Measurements on CeN (Fm-3m) find a volume of 15.73 Å³/atom (diffraction). At the DFT (r2SCAN) level, CeN (space group Fm-3m) shows a mean atomic volume of 16 Å³/atom.